Bi2InTlO8 (C2/m, no. 12); SevenNet-0 (machine-learned potential); E_form -0.78 eV/atom
Nb3K2CsO9 (P3m1, no. 156); LDA (remark: doubtful: it includes the strain energy of another functional's geometry); E_form -2.81 eV/atom
Ag2La2O5 (C2/m, no. 12), biaxially strained by -3% in the (100) plane; r2SCAN; lowest zone-center optical phonon frequency (negative if imaginary) 65.14 cm-1
AuNbTiSc (P4mm, no. 99); rSCAN; DOS within ~0.2 eV of EF 1.122 states/eV per atom
CaCoCu2 (R3m); r2SCAN; lowest zone-center optical phonon frequency (negative if imaginary) 86.17 cm-1
beta-BeO, (100)-plane biaxial strain: +2.4%, cell clamped out of plane; PET-OMat-S+D3(BJ) (machine-learned potential); ΔE vs. the undeformed cell 12.37 meV atom⁻¹; mean in-plane stress σ∥ (positive = tensile) 11.04 GPa
RhCoLa (Imma, no. 74); r2SCAN (remark: not the ground state); crystal density 9.254 g/cc; mean nearest-neighbor separation 2.727 Å; a 5.008 Å; lattice constant b 5.768 Å; c lattice constant 7.472 Å; ⟨dNN⟩ (Co site, 6-fold coordination) 2.616 Å
SnLiAs (R-3m, no. 166); LDA; lowest zone-center optical phonon frequency (negative if imaginary) 62.18 cm-1
SrGe2Br5Cl (Cm, no. 8); r2SCAN (remark: doubtful: it includes the strain energy of another functional's geometry); alloy formation enthalpy from the C2/m parent compounds SrGe2Br6 and SrGe2Cl6 5.985 meV atom⁻¹
Ba2Pt2Zn (Immm); HSE03; DOS within ~0.2 eV of EF 0.515 states/eV per atom
RuSi (Pnma), on the lattice of PtSi; r2SCAN; DOS within ~0.2 eV of EF 0.838 states/eV per atom
VAs4 (C2/c, no. 15); PBEsol; bulk modulus B 96 GPa
GaIr2Zr (P4/mmm, no. 123); vdW-DF3-opt1; DOS within ~0.2 eV of EF 0.347 states/eV per atom
NiMnBaSbAs (C2221, no. 20); SevenNet-l3i5 (machine-learned potential); Debye characteristic temperature from elastic data 191.7 K
LaNiCuSi (P-6m2), on the lattice of SrNiCuSi; PBEsol; phonon resistivity ρph perpendicular to c at T = 300 K 37.58 μΩ cm; c-axis resistivity due to electron-phonon scattering at 300 K 134.2 μΩ cm; electron-phonon coupling constant λ 0.793; electronic mean free path at T = 300 K 3.204 nm
AlAsO4 (F-43m, no. 216); r2SCAN; V/N 19.9 Å^3/atom; vs measured: AlAsO4 (P3121): volume = 13.63 Å³/atom (293 K, diffraction)
Ru3MnY2Si4 (C222, no. 21); r2SCAN; E_form -0.89 eV/atom
HfSr2S4 (I4/mmm, no. 139); r2SCAN; hole eff. mass (directional harmonic avg.) 0.801 m_e
VCu3 (Fm-3m); r2SCAN; lowest zone-center optical phonon frequency (negative if imaginary) 182.0 cm-1
SnSe2 (Fd-3m, no. 227); r²SCAN+D3(BJ); E_onset (α = 10 μm⁻¹) 2.420 eV; spectral reflectance at 589 nm 30.66 %; refractive index at 589 nm 3.453; refractive index at 193 nm 1.474; extinction coefficient k at 193 nm 2.712; vs measured: SnSe2 (P-3m1): refractive index = 2.88 (along c)
RhKTe2 (P-3m1, no. 164); revM06; V/N 27.8 Å^3/atom
TlNa2KBr4 (P2/m, no. 10); r2SCAN; E_form -1.72 eV/atom
Cu2Ir3CoBa2 (Pm, no. 6); r²SCAN+rVV10; net magnetization 0.32 μB per atom
Ga8P7As (F-43m, no. 216); r2SCAN; lowest zone-center optical phonon frequency (negative if imaginary) 76.91 cm-1; mean phonon thermal conductivity κph at a temperature of 300 K 56.17 W/m·K; average κL at 300 K (isotopically pure) 59.19 W/m·K